First-principles data

- cubic Y₂O₃ [No. 206]: GGA-PBE isotropic shear modulus 62.6 GPa, polycrystalline Young's modulus E 163 GPa, polycrystalline Poisson's ratio ν 0.303, elastic constant C11 209 GPa, elastic constant C12 102 GPa, elastic constant C13 102 GPa [lab value: shear modulus = 67 GPa, Young's modulus = 175 GPa (298 K), Poisson's ratio = 0.307 (single crystal, Brillouin scattering), C11 = 224 GPa (cubic), C12 = 101 GPa (cubic, single crystal, 298 K)]
- PbFeO(BO₃) [No. 62]: DFT-LDA isotropic shear modulus 66.2 GPa, polycrystalline Young's modulus E 168 GPa, polycrystalline Poisson's ratio ν 0.273, elastic constant C11 142 GPa, elastic constant C12 71.6 GPa, elastic constant C13 114 GPa
- α-Al: MS2 isotropic shear modulus 29.0 GPa, polycrystalline Young's modulus E 77.9 GPa, polycrystalline Poisson's ratio ν 0.343, elastic constant C11 118 GPa, elastic constant C12 65.0 GPa, elastic constant C13 65.0 GPa [lab value: shear modulus = 25 GPa, Young's modulus = 70.3 GPa (99% purity), Poisson's ratio = 0.34 (face-centered cubic), C11 = 107 GPa (fcc, single crystal), C12 = 60.4 GPa (at room temperature, on a single crystal)]
- fcc Au: DFT-LDA isotropic shear modulus 24.9 GPa, polycrystalline Young's modulus E 71.6 GPa, polycrystalline Poisson's ratio ν 0.439, elastic constant C11 214 GPa, elastic constant C12 186 GPa, elastic constant C13 186 GPa [lab value: shear modulus = 27 GPa (polycrystal, pure, annealed), Young's modulus = 81 GPa (fcc), Poisson's ratio = 0.44 (annealed), C11 = 192.3 GPa (fcc, 300 K), C12 = 157 GPa (fcc, single crystal, 298 K)]
- skutterudite CeRu₄Sb₁₂: RPBE isotropic shear modulus 53.3 GPa, polycrystalline Young's modulus E 133 GPa, polycrystalline Poisson's ratio ν 0.249, elastic constant C11 183 GPa, elastic constant C12 40.7 GPa, elastic constant C13 40.7 GPa [lab value: C11 = 152 GPa (filled skutterudite, single crystal, 77 K, ultrasonic phase comparison)]
- zinc-blende CuBr: DFT-LDA isotropic shear modulus 14.2 GPa, polycrystalline Young's modulus E 39.6 GPa, polycrystalline Poisson's ratio ν 0.397, elastic constant C11 74.5 GPa, elastic constant C12 59.0 GPa, elastic constant C13 59.0 GPa [lab value: C11 = 43.5 GPa, C12 = 34.9 GPa]
- L12 ScAl₃: revPBE isotropic shear modulus 67.2 GPa, polycrystalline Young's modulus E 159 GPa, polycrystalline Poisson's ratio ν 0.183, elastic constant C11 173 GPa, elastic constant C12 38.9 GPa, elastic constant C13 38.9 GPa [lab value: shear modulus = 68 GPa (L1_2, 298 K), Young's modulus = 166 GPa (L1_2, 298 K), Poisson's ratio = 0.22 (L1_2, 298 K)]
- EuB6 [Pm-3m]: BEEF-vdW isotropic shear modulus 107 GPa, polycrystalline Young's modulus E 260 GPa, polycrystalline Poisson's ratio ν 0.211, elastic constant C11 428 GPa, elastic constant C12 10.6 GPa, elastic constant C13 10.6 GPa [lab value: C11 = 415 GPa (single crystal, 200 K, ultrasonic), C12 = 42 GPa (single crystal, 200 K, ultrasonic)]
- rhodochrosite (MnCO₃): optB88-vdW isotropic shear modulus 45.5 GPa, polycrystalline Young's modulus E 119 GPa, polycrystalline Poisson's ratio ν 0.313, elastic constant C11 208 GPa, elastic constant C12 88.2 GPa, elastic constant C13 71.0 GPa [lab value: C11 = 224 GPa (Brillouin scattering), C12 = 93 GPa (Brillouin scattering), C13 = 76 GPa (Brillouin scattering)]
- Na2Mg(CO3)2 [R-3]: MS2 isotropic shear modulus 40.1 GPa, polycrystalline Young's modulus E 102 GPa, polycrystalline Poisson's ratio ν 0.272, elastic constant C11 186 GPa, elastic constant C12 48.5 GPa, elastic constant C13 31.4 GPa
- filled skutterudite PrFe₄P₁₂: revPBE isotropic shear modulus 114 GPa, polycrystalline Young's modulus E 274 GPa, polycrystalline Poisson's ratio ν 0.196, elastic constant C11 310 GPa, elastic constant C12 70.3 GPa, elastic constant C13 70.3 GPa
- Os [P63/mmc]: optB88-vdW isotropic shear modulus 252 GPa, polycrystalline Young's modulus E 623 GPa, polycrystalline Poisson's ratio ν 0.237, elastic constant C11 714 GPa, elastic constant C12 221 GPa, elastic constant C13 220 GPa [lab value: shear modulus = 275.2 GPa (single crystal, Hill average of measured single-crystal constants), Young's modulus = 675.2 GPa (single crystal, Hill average of measured single-crystal constants), Poisson's ratio = 0.25 (hexagonal, 293 K), C11 = 749.5 GPa (single crystal, 300 K), C12 = 229.9 GPa (single crystal, 300 K), C13 = 217.8 GPa (single crystal, 300 K)]
- α-Mg₃Bi₂: rev-vdW-DF2 isotropic shear modulus 15.8 GPa, polycrystalline Young's modulus E 41.4 GPa, polycrystalline Poisson's ratio ν 0.315, elastic constant C11 62.0 GPa, elastic constant C12 32.3 GPa, elastic constant C13 19.2 GPa [lab value: shear modulus = 13.4 GPa (resonant ultrasound spectroscopy), Young's modulus = 36 GPa (by resonant ultrasound spectroscopy)]
- beta-GaS [P63/mmc]: r2SCAN+D4 isotropic shear modulus 22.2 GPa, polycrystalline Young's modulus E 55.2 GPa, polycrystalline Poisson's ratio ν 0.240, elastic constant C11 123 GPa, elastic constant C12 32.1 GPa, elastic constant C13 9.5 GPa [lab value: C11 = 157 GPa (β, single crystal, Brillouin scattering), C12 = 33 GPa, C13 = 15 GPa (295 K, ultrasound)]
- half-Heusler TiNiSn: PBE0 isotropic shear modulus 78.4 GPa, polycrystalline Young's modulus E 199 GPa, polycrystalline Poisson's ratio ν 0.268, elastic constant C11 252 GPa, elastic constant C12 88.9 GPa, elastic constant C13 88.9 GPa [lab value: shear modulus = 67.5 GPa (half-Heusler, isotropic polycrystal, printed as c44, RUS), Young's modulus = 171.6 GPa (half-Heusler, polycrystal, RUS), Poisson's ratio = 0.271 (half-Heusler, polycrystal, hot-pressed)]
- zinc-blende InP [F-43m]: r2SCAN0 isotropic shear modulus 37.7 GPa, polycrystalline Young's modulus E 96.9 GPa, polycrystalline Poisson's ratio ν 0.284, elastic constant C11 108 GPa, elastic constant C12 58.4 GPa, elastic constant C13 58.4 GPa [lab value: shear modulus = 34 GPa, Young's modulus = 95 GPa (polycrystal), Poisson's ratio = 0.36, C11 = 102.2 GPa (zinc-blende, single crystal, 298 K, average of three measurements, ultrasound velocity), C12 = 57.6 GPa (single crystal, 298 K)]